{"formula": "HfTiN2", "sg": "P4/mmm", "xc": "MACE-MPA-0 (machine-learned potential)", "volume [Å³ per atom]": 11}
{"formula": "Ga4Sb3As", "sg": "P-43m", "xc": "PET-OMAD-S (machine-learned potential)", "bulk modulus [GPa]": 52}
{"formula": "RuIrO4", "sg": "P-42_1m", "case": "Al replacing Ru (Al_Ru), 1/4 substitution", "xc": "BLYP", "density of states within about 0.4 eV of the Fermi level [states/eV per atom]": 0.512}
{"formula": "LaSO", "sg": "Cmce", "case": "(110) facet, 8.0 Å slab", "xc": "PBEsol", "mean distance to the nearest neighbour [Å]": 2.191, "distance between the film's outermost nuclei [Å]": 6.878, "shortest distance between two atoms [Å]": 2.102}
{"formula": "Zn4SSe2Te", "sg": "P3m1", "case": "(11-20) facet, 10.2 Å slab", "xc": "PBEsol", "electron affinity [eV]": 3.9}
{"formula": "NiAs-type SnCu", "case": "(11-20) facet, 4.1 Å slab", "xc": "PBE", "density of states within about 0.2 eV of the Fermi level [states/eV per atom]": 0.533}
{"formula": "Na2SiO3", "sg": "Cm", "case": "neutral Si vacancy (V_Si), 36 atoms per supercell, pure elements as reference", "xc": "PBEsol", "remark": "doubtful: it relaxed to a cell whose proportions differ from the given one's by over 8%", "formation energy [eV]": 11.7}
{"formula": "CdScInO4", "sg": "R3m", "case": "(11-20) facet, 7.0 Å slab", "xc": "PBE", "electron affinity [eV]": 4.1}
{"formula": "Ni", "sg": "Fm-3m", "xc": "PBE", "density of states within about 0.2 eV of the Fermi level [states/eV per atom]": 1.608, "mean Fermi velocity [10⁵ m/s]": 2.947, "spin polarisation near the Fermi level [%]": -79.35, "largest spin moment on one atom [μB]": 0.677, "expt.": "ordered moment = 0.62 μB (for Ni, neutron scattering)"}
{"formula": "In5AlN6", "sg": "R3", "xc": "PBEsol", "lattice constant a [Å]": 5.997, "lattice constant c [Å]": 16.78}
{"formula": "SiH", "sg": "P-3m1", "case": "two-dimensional crystal, N = 4 layers", "xc": "HSE06@PBE", "ionization potential [eV]": 5.5}
{"formula": "Zr3SiO8", "sg": "Cmmm", "case": "neutral Zr vacancy (V_Zr) (site 1 of 2), 24 atoms per supercell, pure elements as reference", "xc": "PBE", "remark": "doubtful: it includes the strain energy of another functional's geometry", "formation energy [eV]": 14.6}
{"formula": "HfZrN2O", "sg": "Cm", "xc": "r2SCAN", "remark": "doubtful: it includes the strain energy of another functional's geometry", "energy of mixing from Hf2N2O and Zr2N2O in the Cm structure [meV/atom]": 0.657}
{"formula": "InGaTe2", "case": "neutral Ga vacancy (V_Ga) (site 2 of 2) in a sheet, 36 atoms per supercell, pure elements as reference", "xc": "MACE-MPA-0 (machine-learned potential)", "formation energy [eV]": 1.7}
{"formula": "CsCl-type RuAl", "case": "(110) facet, 6.3 Å slab", "xc": "PET-OMat-S (machine-learned potential)", "surface energy [J/m²]": 2.1}
{"formula": "orthorhombic PdGe", "case": "(001) facet, 6.2 Å slab", "xc": "PBEsol", "work function [eV]": 4.4}
{"formula": "TaRu3", "sg": "Pm-3m", "case": "(111) facet, 6.7 Å slab", "xc": "r2SCAN", "theoretical band gap [eV]": 0.0}
{"formula": "Si3GeCSn", "sg": "Cm", "xc": "r2SCAN", "remark": "doubtful: the cell and its end members may not have kept one structure", "energy of mixing from Si3Ge2Sn and Si3C2Sn in the Cm structure [meV/atom]": 56.99}
{"formula": "CuPt-ordered In2AsSb", "sg": "R3m", "xc": "MACE-MPA-0 (machine-learned potential)", "volume [Å³ per atom]": 33}
{"formula": "In6As5Sb", "sg": "Cm", "xc": "PBEsol", "remark": "without LO-TO splitting", "highest zone-center phonon frequency [cm⁻¹]": 223}
{"formula": "HfO2", "sg": "Pca2_1", "case": "(100) facet, 10.4 Å slab", "xc": "PBE", "remark": "doubtful: it includes the strain energy of another functional's geometry", "surface energy [J/m²]": 1.2}
{"formula": "HfZr3O8", "sg": "P-42m", "xc": "PBE", "formation energy [eV per atom]": -3.4}
{"formula": "AlSb", "sg": "R-3m", "case": "two-dimensional crystal, N = 2 layers", "xc": "r2SCAN+D3(BJ)", "work function [eV]": 4.2, "expt.": "AlSb (zincblende, F-43m): work function = 4.86 eV"}
{"formula": "alumotantite (AlTaO4)", "case": "neutral Ta-on-Al antisite (Ta_Al), 48 atoms per supercell, pure elements as reference", "xc": "PBEsol", "formation energy [eV]": 3.3}
{"formula": "YHg", "sg": "Pm-3m", "case": "(110) facet, 13.0 Å slab", "xc": "PET-MAD-S 1.6 (machine-learned potential)", "surface energy [J/m²]": 1.1}
{"formula": "body-centered tetragonal ZnO", "case": "(100) facet, 8.3 Å slab", "xc": "PBE0@PBE", "theoretical band gap [eV]": 3.7, "expt.": "bulk ZnO (wurtzite, P63mc): band gap = 3.2 eV"}
{"formula": "rock-salt BaTe", "sg": "Fm-3m", "xc": "optB88-vdW", "volume [Å³ per atom]": 43, "expt.": "volume = 42.62 Å³/atom (diffraction)"}
{"formula": "Ga3AlAs4", "sg": "Amm2", "case": "neutral As interstitial, 32-atom cell", "xc": "PBE", "remark": "doubtful", "net spin moment of the cell [μB]": 0.333, "largest spin moment on one atom [μB]": 0.112}
{"formula": "rock-salt NiO", "case": "(001) facet, 10.2 Å slab", "xc": "PBEsol", "remark": "not the ground state", "mean distance to the nearest neighbour [Å]": 1.984}
{"formula": "TaInS2", "sg": "P-6m2", "case": "(11-20) surface, 6.7 Å film", "xc": "PBE", "remark": "doubtful", "density of states within about 0.2 eV of the Fermi level [states/eV per atom]": 0.355}
{"formula": "NaCoO2", "sg": "Pmmn", "xc": "PBEsol", "lattice constant a [Å]": 2.829, "lattice constant b [Å]": 4.301, "lattice constant c [Å]": 6.277, "density [g/cm³]": 4.954, "mean distance to the nearest neighbour [Å]": 1.954, "shortest distance between two atoms [Å]": 1.866}
{"formula": "MoAlB MAB phase", "case": "(001) facet, 6.2 Å slab", "xc": "PBEsol", "mean distance to the nearest neighbour [Å]": 2.153, "distance between the film's outermost nuclei [Å]": 4.854, "shortest distance between two atoms [Å]": 1.758}